{"compound": "Ga6PN2As3", "space_group": "P31m", "method": "DFT (PBE)", "formation energy [eV/atom]": -0.17}
{"compound": "Mo2WFe3Ge2", "space_group": "No. 25", "method": "rSCAN", "calculated band gap [eV]": 0.00}
{"compound": "AlTaO4 (aluminium tantalate)", "space_group": "No. 12", "system": "Ta_Al×, 36 atoms/cell", "method": "HSE06@PBE", "calculated widest gap near the Fermi level [eV]": 4.002, "calculated gap between filled and empty levels [eV]": 1.726}
{"compound": "Al5PAs4", "space_group": "No. 8", "method": "PET-MAD-S 1.6 (machine-learned potential)", "bulk modulus [GPa]": 70}
{"compound": "Cs2Se", "space_group": "Pnma", "system": "neutral Se interstitial, 24-atom cell", "method": "DFT (PBEsol)", "largest shift of a host atom [Å]": 1.041}
{"compound": "WSiC2", "space_group": "No. 156", "system": "Va_Si× (site 1 of 2), 32 atoms/cell", "method": "DFT (PBEsol)", "mean outward shift of the defect site's first shell of neighbours [Å]": 0.198, "largest shift of a host atom [Å]": 0.226}
{"compound": "H2NiO2", "space_group": "No. 164", "system": "2D sheet, 3-layer", "method": "r2SCAN meta-GGA", "calculated band gap [eV]": 2.03, "experiment": "H2NiO2 (P-3m1): optical gap 3.7 eV (approximate, p-type, discharged electrode material, optical absorption)"}
{"compound": "GaGe2SbTe5", "space_group": "No. 156", "method": "rVV10", "density of states within about 0.4 eV of the Fermi level [states/eV per atom]": 0.387}
{"compound": "PtBi2 (platinum dibismuthide)", "space_group": "No. 139", "system": "(100) face, film thickness 8.5 Å", "method": "DFT (PBE)", "density of states within about 0.2 eV of the Fermi level [states/eV per atom]": 0.557}
{"compound": "Mn9Ag2IrN3", "space_group": "No. 164", "method": "SevenNet-l3i5 (machine-learned potential)", "volume [Å³/atom]": 12.2}
{"compound": "Hf3Ti3Mo2N4", "space_group": "No. 5", "method": "rev-vdW-DF2", "remark": "doubtful: it includes the strain energy of another functional's geometry", "formation energy [eV/atom]": -1.15}
{"compound": "θ-aluminium oxide", "space_group": "No. 12", "method": "PET-OMAD-S (machine-learned potential)", "bulk modulus [GPa]": 186, "experiment": "Al2O3 (phase not stated): bulk modulus 254.4 GPa (298 K, crystalline)"}
{"compound": "Ni2Si", "space_group": "Pnma", "system": "(001) surface, 14.0 Å film", "method": "DFT (PBEsol)", "work function [eV]": 4.58, "experiment": "Ni2Si (Pnma): work function 4.94 eV"}
{"compound": "B2 LaHg", "method": "DFT (PBE)", "volume [Å³/atom]": 30.0, "experiment": "volume 28.85 Å³/atom (diffraction)"}
{"compound": "Mo2Ni3P", "space_group": "P63/mmc", "system": "(10-10) surface, 4.1 Å film", "method": "DFT (PBEsol)", "surface energy [J/m2]": 2.83}
{"compound": "β-quartz germanium oxide", "method": "DFT (PBEsol)", "remark": "doubtful", "hole mass (harmonic mean over directions) [m_e]": 3.425}